| formula | symmetry | system | experimental value | functional | V/N [Å^3/atom] |
|---|---|---|---|---|---|
| rock-salt ZrC | Fm-3m | no spin | ZrC (Fm-3m): volume 12.98 Å³/atom (298 K, diffraction) | r2SCAN meta-GGA | 13.1 |
| monoclinic Hg12Cd11NiO24 | C2/m | - | - | r2SCAN meta-GGA | 15.9 |
| rhombohedral Mo3C2 | R-3c | - | - | DFT (PBEsol) | 11.5 |
| rhombohedral Y4Ti3SnO14 | R-3m | - | - | r2SCAN meta-GGA | 12.0 |
| cubic Ge7Si | P-43m | - | - | r²SCAN+rVV10 | 22.2 |
| cubic MgPd2Sb | Fm-3m | - | - | r²SCAN+rVV10 | 16.9 |
| tetragonal Ca7MgTi8O24 | I-4m2 | - | - | HSE06 hybrid DFT | 11.0 |
| triclinic La7Ta3W4O30 | P-1 | - | - | HSE06 hybrid DFT | 13.2 |
| monoclinic BaCuS3 | P2_1 | - | - | r²SCANh | 24.4 |
| tetragonal SmOI | P4/nmm | - | - | HSE06+D3 | 23.4 |
| TiZnAl2 | P4/mmm | - | - | r²SCAN+rVV10 | 14.9 |
| orthorhombic CdIn2GeN4 | Pmn2_1 | - | - | r²SCAN+rVV10 | 14.2 |
| triclinic Sc17TiIr6O36 | P1 | - | - | r2SCAN meta-GGA | 11.7 |
| monoclinic Y5Pt2O12 | C2/m | - | - | r2SCAN meta-GGA | 13.3 |
| triclinic LiMg6RhBe8Si16P32 | P1 | no spin | - | r2SCAN meta-GGA | 18.5 |
| monoclinic Cd2Sn2Sb3As | C2 | - | - | r2SCAN meta-GGA | 33.2 |
| triclinic Lu8PdGe3O20 | P1 | - | - | r2SCAN meta-GGA | 13.1 |
| tetragonal BaO2 | I4/mmm | - | volume 16.52 Å³/atom (diffraction) | r2SCAN meta-GGA | 16.6 |
| hexagonal TaS2 | P-6m2 | - | TaS2 (Fmm2): volume 35.06 Å³/atom (diffraction) | rev-vdW-DF2 | 19.2 |
| hexaiodobenzene (C6I6) | - | - | volume 25.07 Å³/atom (100 K, diffraction) | r²SCAN+rVV10 | 24.9 |
| CaNb2O6 | Pm-3 | - | CaNb2O6 (Pbcn): volume 12.41 Å³/atom (diffraction) | r²SCAN+rVV10 | 13.0 |
| layered perovskite Sr2MoO4 | I4/mmm | - | - | HSE06 hybrid DFT | 14.1 |
| orthorhombic HfPtZn | Pnma | - | - | r2SCAN meta-GGA | 17.1 |
| rhombohedral NdGaTe2 | R-3m | - | - | r2SCAN meta-GGA | 33.1 |
| triclinic Ag3TeS | P-1 | - | - | r2SCAN meta-GGA | 23.0 |
| Pr3Au4Si4 | Immm | - | - | r2SCAN meta-GGA | 21.0 |
| orthorhombic Al5O6(BO3) | Cmc2_1 | - | volume 10.91 Å³/atom (diffraction) | r2SCAN meta-GGA | 10.9 |
| cubic Na3Ir4Ge4 | I-43m | - | - | DFT (PBEsol) | 19.3 |
| triclinic MnZr7(P2O7)8 | P-1 | - | - | PBE0 | 14.4 |
| rhombohedral Ag3ScCl6 | R-3 | - | - | r²SCAN+rVV10 | 22.9 |
| tetragonal NpZnGe2 | P4/mmm | - | - | r2SCAN meta-GGA | 19.2 |
| Zn3TeSe2 | Cc | - | - | r²SCAN+rVV10 | 24.2 |